Simulation summary

We ran r²SCAN+D3(BJ) on CdI2-type silicon disulfide and found that its theoretical direct gap Eg,dir is 2.342 eV.

We ran hybrid DFT (HSE06) on Mg3InN (space group Pm-3m) and found that its ΔEf is -0.35 eV atom⁻¹.

We ran MS-B86bl on L12 AuCu3 and found that its V/N is 12.9 Å³/atom. In the lab, it shows a volume of 13.08 Å³/atom (diffraction).

When full-Heusler MnCo2Al (+1.6% (001) biaxial strain, out-of-plane dimension fixed) is calculated with HSE12s (remark: doubtful), the minimum optical phonon frequency ω_min at the Γ point (imaginary modes negative) is 162.9 cm^-1.

We ran MGGAC on SrCuGa2Sn (space group Imm2) (on the lattice of SrAuGa2Sn) and found that its density of states N(E) averaged over approximately EF ± 0.2 eV is 0.344 states/eV per atom.

When cubic CsLi2Sb (space group Fm-3m) is calculated with HSE12, the V/N is 27.8 Å³/atom.

We ran hybrid DFT (HSE06) on triclinic Ag2Zn2AlGaTe6 (space group P1) and found that its theoretical band-gap energy is 1.13 eV.

We ran PBEsol+SOC on cubic MnGe4 (space group Im-3m) and found that its net magnetization is 0.54 μB/atom.

When tetragonal W2IrNi (space group P4/mmm) is calculated with DFT (r2SCAN), the bulk modulus K is 313 GPa.

When IrCuAl2 (space group P63mc) is calculated with LAK, the ΔEf is -0.59 eV atom⁻¹.

We ran PET-OMat-S (machine-learned potential) on trigonal Zn6SeTe5 (space group P3m1) and found that its V/N is 28.6 Å³/atom.

When orthorhombic PrNiB2 (space group Amm2) is calculated with DFT (r2SCAN) (remark: not the ground state), the ΔEf is -0.38 eV atom⁻¹.